Tm2AuSi3 [No. 44] by DFT (r2SCAN) (remark: 4f moments left out) → net spin moment 0.00 μB per atom
AgHgSI [No. 51] by HSE06+D3 → cell volume per atom 28.1 Å³/atom; vs measured: volume = 29.06 Å³/atom (diffraction)
BaSmIr [No. 57] by DFT (r2SCAN) → density ρ 8.59 g/cm³, density of states at the Fermi level 0.651 per eV per atom
SrLaFeO3 [No. 166] by r2SCAN+U → largest site-resolved magnetic moment 2.92 Bohr magnetons, magnetization 0.00 T, FM stabilisation energy against the most favourable competing order -213 meV per magnetic atom
Na3UO4 [No. 65] by r2SCAN+U → cell volume per atom 13.6 Å³/atom
LaInBr4 [No. 13] by hybrid DFT (HSE06) → theoretical minimum direct band gap 3.50 eV
ZnSO4 [No. 2] by an optimally tuned hybrid (PBE-based, with a spin-orbit correction) → theoretical Eg^dir − Eg (optimally tuned hybrid) 0.00 eV
Cu2O3 [P21/m] by r2SCAN+rVV10 → modulus of rigidity 44 GPa, Young modulus 114 GPa